When HfZrZnIn in No. 99 is calculated with PBEsol, the theoretical bandgap energy is 0.00 eV.
We ran HSE06 on Sc3AlN4 in C2/m and found that its theoretical bandgap energy is 1.35 eV.
We ran WC on Ru₃Rh₂Ag in No. 156 and found that its theoretical bandgap energy is 0.00 eV.
When Cu₂SnSb in No. 166 (constrained to the Au₂SnSb lattice) is calculated with BEEF-vdW, the theoretical bandgap energy is 0.00 eV.
When NbW in No. 25 is calculated with HSE06, the theoretical bandgap energy is 0.00 eV.
We ran PBEsol on ordered CaZn₂Al₁.₅Ga₀.₅ in No. 21 and found that its theoretical bandgap energy is 0.00 eV.
When BeSO4 in I-4 is calculated with PBE0@PBE, the theoretical bandgap energy is 9.80 eV.
When Mn₂Co₃Tl in No. 65 is calculated with HSE06 (remark: doubtful: it relaxed to a cell whose proportions differ from the given one's by over 8%), the theoretical bandgap energy is 0.00 eV.
When ordered Sc₀.₅In₀.₂₅Ga₀.₂₅N in No. 65 is calculated with HSE06, the theoretical bandgap energy is 1.54 eV.
We ran PBEsol on PtRuCuAl in No. 131 and found that its theoretical bandgap energy is 0.00 eV.
We ran HSE06 on ordered Hf₀.₇₅Zr₀.₂₅O₂ in No. 215 and found that its theoretical bandgap energy is 5.96 eV.
When Sc2YN3 in P-3m1 is calculated with HSE06, the theoretical bandgap energy is 0.93 eV.
We ran DSH on ordered Cd₀.₅Zn₀.₅Se in No. 8 and found that its theoretical bandgap energy is 2.29 eV. In the lab, Cd0.5Zn0.5Se (alloy, F-43m) shows a band gap of 2.1 eV (experimental value quoted from Adachi's 2009 compilation).
We ran HSE06 on Nb₂CrMn in No. 225 (-2% uniaxial deformation along [001]) and found that its theoretical bandgap energy is 0.00 eV.
When magnesium monosulfide (MgS) in No. 136 is calculated with HSE06, the theoretical bandgap energy is 4.48 eV.
When Cu₂CaGeS₄ in No. 121 is calculated with PBE0, the theoretical bandgap energy is 3.20 eV.